NaLa2TaS3O3 (Pc) was studied in r²SCAN+D3(BJ)-ATM, where its computed E_gap equals 2.50 eV.

Within evGW@r²SCAN, Bi3SbO2S4 (Cm) is found to have a computed E_gap of 2.02 eV.

Within HSEsol, Sn4PbGeSi2 (Cm) is found to have a computed E_gap of 0.00 eV.

cubic ThO2 (thorium oxide) (Fm-3m, cubic) was studied in mTASK, where its computed E_gap equals 6.07 eV. Experimentally, ThO2 (Fm-3m) has a band gap of 5.4 eV (fluorite (cubic), single crystal, spectroscopic ellipsometry).

Within GGA-PBEsol, tetragonal ScNbO4 (scandium niobium oxide) (I4_1/amd, tetragonal) is found to have a computed E_gap of 3.49 eV. Experiment gives ScNbO4 (monoclinic wolframite-type, P2/c) a band gap of 4.8 eV (powder, UV-vis diffuse reflectance).

cubic Li3TaS4 (lithium tantalum sulfide) (P-43m, cubic) was studied in CAM-B3LYP, where its computed E_gap equals 7.03 eV.

Zn3TaVO8 (Cmc21) was studied in HSE06 hybrid DFT, where its computed E_gap equals 4.81 eV.

CsRbTe (P4/nmm) was studied in HSE06 hybrid DFT, where its computed E_gap equals 2.60 eV.

rhombohedral CdGa4Bi4Se (cadmium gallium bismuth selenide) (R3m, rhombohedral) was studied in HSE06 hybrid DFT, where its computed E_gap equals 0.00 eV.

cubic W-Co compound W3Co (Pm-3n, cubic) was studied in HSE06 hybrid DFT, where its computed E_gap equals 0.00 eV.

Within HSE06 hybrid DFT, orthorhombic ordered Sn0.5Ge0.25Si0.25 (Pmm2, orthorhombic) (external pressure of 2 GPa) is found to have a computed E_gap of 0.00 eV.

Within HSE06 hybrid DFT, cubic Mg-Rh-In compound MgRh2In (Fm-3m, cubic) is found to have a computed E_gap of 0.00 eV.

Within HSE06 hybrid DFT, rhombohedral Ti2Se3 (titanium selenide) (R-3c, rhombohedral) (biaxially strained by +1% in the (0001) plane) (remark: doubtful) is found to have a computed E_gap of 0.95 eV.

tetragonal ordered Hf0.5Zr0.5Ge (P4/mmm, tetragonal) was studied in GGA-PBEsol, where its computed E_gap equals 0.00 eV.

Within r²SCAN-L, monoclinic La-Fe-Ru-Co compound La3FeRu2Co6 (C2/m, monoclinic) is found to have a computed E_gap of 0.00 eV.

Within HSE06 hybrid DFT, hexagonal Hf4SiC2As (P-6m2, hexagonal) (lattice fixed to that of Ti4SiC2As) is found to have a computed E_gap of 0.00 eV.

orthorhombic Zr-Au-Ag compound Zr2AuAg (Cmmm, orthorhombic) was studied in HSE06 hybrid DFT (remark: doubtful: it relaxed to a cell whose proportions differ from the given one's by over 8%), where its computed E_gap equals 0.00 eV.

Within GGA-PBEsol, monoclinic WP2 (tungsten phosphide) (C2/m, monoclinic) (biaxially strained by +3% in the (100) plane) is found to have a computed E_gap of 0.00 eV. In experiments on unstrained WP2 (Cmc21), the band gap is 0 eV (a metal, no gap).

Within r²SCAN+D3(BJ), rhombohedral AgNa2LaI6 (silver sodium lanthanum iodide) (R3, rhombohedral) is found to have a computed E_gap of 3.11 eV.

Within HSE06 hybrid DFT, monoclinic InAl3N3As (Pm, monoclinic) is found to have a computed E_gap of 0.00 eV.

Within HSE06 hybrid DFT, scheelite-type YVO4 (I4_1/a, tetragonal) (biaxially strained by -1% in the (100) plane) is found to have a computed E_gap of 4.36 eV. When unstrained YVO4 (I41/amd) is measured, the band gap is 3.8 eV.

Within GGA-PBEsol, Ti2IrCo5 (Amm2) is found to have a computed E_gap of 0.00 eV.

Within HISS, triclinic MgZnSi2Sb3P (P1, triclinic) is found to have a computed E_gap of 1.52 eV.

orthorhombic TaZrSi (tantalum zirconium silicide) (Fmmm, orthorhombic) was studied in r2SCAN meta-GGA, where its computed E_gap equals 0.00 eV.